Simulation summary

crystal; space group; functional; formation energy [eV/atom]; experiment
O8 Sr2 Ti3; C2/m; r2SCAN meta-GGA; -3.38; -
Ni2 Si2 Y1; I4/mmm; r2SCAN meta-GGA; -0.87; -
W6Fe7; R-3m; r2SCAN meta-GGA; 0.13; -
Pt2Ag; P-3m1; r2SCAN meta-GGA; -0.02; -
Gd1 La3 O1; P4/mmm; r2SCAN meta-GGA; -1.18; -
G-phase Zr6Co7Al16; -; DFT (PBEsol); -0.59; -
Y5V2O12; P-1; r2SCAN+U; -3.51; -
Ga3 Nd3 Pt8; C2/m; r2SCAN meta-GGA; -1.04; -
Ag2BeGeSe4; I-4; r2SCAN meta-GGA; -0.41; -
orthorhombic BaGe2; -; r2SCAN+rVV10; -0.64; -
AlB2-type CrB2; -; r2SCAN meta-GGA; -0.35; formation enthalpy = -129.8 kJ/mol (hexagonal)
LiCuO; I4/mmm; r2SCAN meta-GGA; -1.31; formation enthalpy = -391.9 kJ/mol (powder, 298 K, oxide melt drop solution calorimetry)
orthorhombic perovskite ScVO3; -; r2SCAN+U; -3.20; -
Cu1 Sb3 Zr2; P-4m2; r2SCAN meta-GGA; -0.53; -
Nb3 S4; P63/m; r2SCAN meta-GGA; -1.30; -
Y3GaTe2; Immm; r2SCAN meta-GGA; -1.32; -